At the PW91 level, Heusler Co2MnGa (+1.5% uniaxial strain along [110]) shows a computed band gap of 0.00 eV. As measured, unstrained Co2MnGa (L2_1 full Heusler, Fm-3m) has a band gap of 0 eV (metallic, no gap). According to HSE06@PBE, SnGeO2 (space group P4/nmm) has a computed band gap of 0.94 eV. At the GW (G0W0@PBE) level, cubic BAs shows a computed band gap of 1.77 eV. As measured, it has a band gap of 1.82 eV (zincblende). At the LAK level, orthorhombic Ta3WN4 (space group No. 44) (+1% biaxial strain in the (010) plane) shows a computed band gap of 0.00 eV. According to PBEsol, monoclinic Ge8S3Se5 (space group No. 10) has a computed band gap of 0.00 eV. At the HSE06+D3(BJ) level, In2GaPAs2 (space group I-4m2) shows a computed band gap of 0.66 eV. At the HSE06@PBE level, Cs2LiIrC6N6 (space group Fm-3m) (+1.2% biaxial strain in the (001) plane) shows a computed band gap of 6.58 eV. At the PBE level, monoclinic TiSi2O6 (space group No. 5) (-2.4% uniaxial strain along [010]) shows a computed band gap of 4.12 eV. According to PW91, trigonal Mo4Cr4CN7 (space group No. 156) (+2% biaxial strain in the (0001) plane) (remark: doubtful) has a computed band gap of 0.00 eV. According to HSE06@PBE, tetragonal CsRbCa2Cl6 (space group No. 123) (on the lattice of CsRbPb2Cl6) has a computed band gap of 6.14 eV. At the HSE06@PBE level, CuAu-ordered GaAlN2 (space group P-4m2) (+3% uniaxial strain along [001]) shows a computed band gap of 3.80 eV. At the PW91 level, chalcopyrite CuAlS2 shows a computed band gap of 1.65 eV. Experimentally, it has a band gap of 3.5 eV (chalcopyrite, direct). At the PBE0@PBE level, P4S5 (space group P21/m) (+1.8% shear strain between [100] and [010]) shows a computed band gap of 3.89 eV. At the r2SCAN level, Cd4SSe3 (space group Cm) shows a computed band gap of 1.21 eV. According to PBEsol+SOC, hexagonal TiWN2 (space group No. 187) (+2% biaxial strain in the (0001) plane, other dimensions held) has a computed band gap of 0.00 eV. According to LAK, tetragonal Pb2CaTa3O9 (space group No. 123) has a computed band gap of 0.00 eV.